Simulation summary

crystal; symmetry; case; observed; theory; remark; result
PbMoO4; I41/amd, No. 141; -; PbMoO4 (wulfenite, I41/a): formation enthalpy -1051.9 kJ/mol (298.15 K); DFT-r2SCAN; -; formation energy from the elements -2.0 eV per atom
Mo3VS7Te; Pm; -; -; rev-vdW-DF2; -; DOS near E_F (about ±0.4 eV) 0.400 states/eV per atom
Pd2B; Pnnm; +2.25% biaxial strain in the (001) plane; unstrained Pd2B (Pnnm): volume 12.47 Å³/atom (diffraction); SevenNet-l3i5 (machine-learned potential); -; atomic volume 13 Å^3/atom
MgTiF6; R-3, No. 148; -; -; DFT-PBEsol; -; formation energy from the elements -3.5 eV per atom
BePb3Te3S; R3m, No. 160; -; -; DFT-HSE06; doubtful: it includes the strain energy of another functional's geometry; formation energy from the elements -0.3 eV per atom
Fe2B; I4/mcm, No. 140; -2.4% biaxial strain in the (001) plane; -; PBEsol+DMFT; -; "maximum long-time d-shell magnetic moment in the paramagnetic phase 0.734 μB; largest instantaneous d-shell magnetic moment 1.877 μB; mass enhancement factor 1.894"
Sn2Cd3S2Se3; R3m, No. 160; -; -; PET-OMat-S (machine-learned potential); -; formation energy from the elements -0.5 eV per atom
NbPt3S8; C2/m, No. 12; -; -; r2SCAN+rVV10; -; formation energy from the elements -0.6 eV per atom
SrCaLa2Ag2Se6; Pm, No. 6; -; -; r2SCAN0; -; calculated band-gap energy 2.9 eV
SiC2N4; Pn-3m; +2% biaxial strain in the (001) plane; -; DFT-HSE06; -; calculated band-gap energy 5.6 eV
Cd3S2Se; R3m, No. 160; -; -; N12; -; atomic volume 26 Å^3/atom
Cs2Ru4As3P; Amm2, No. 38; -; -; WC; -; DOS near E_F (about ±0.2 eV) 0.568 states/eV per atom
Cs2UO2Br4; C2/m; -; -; BEEF-vdW; -; θ_D^el 94.26 K
Ta6AgAu; Pm-3, No. 200; -; -; PET-MAD-S 1.6 (machine-learned potential); -; "G_H 55.67 GPa; isotropic Young's modulus in the Voigt–Reuss–Hill (VRH) scheme 150.7 GPa; elastic stiffness coefficient c11 305.4 GPa; elastic stiffness coefficient c12 104.3 GPa; elastic stiffness coefficient c44 36.64 GPa; Poisson's ratio from the Hill-averaged bulk and shear moduli 0.353"
MgHf2Pt4Zn; R-3m, No. 166; +2.4% uniaxial strain along [0001], other dimensions held; -; OFR2; -; DOS near E_F (about ±0.2 eV) 0.498 states/eV per atom
V3Mo4; R-3, No. 148; -; -; PET-OMAD-S (machine-learned potential); -; "G_H 62.48 GPa; isotropic Young's modulus in the Voigt–Reuss–Hill (VRH) scheme 171.4 GPa; elastic stiffness coefficient c11 301.0 GPa; elastic stiffness coefficient c12 173.0 GPa; elastic stiffness coefficient c13 193.1 GPa; elastic stiffness coefficient c33 282.4 GPa"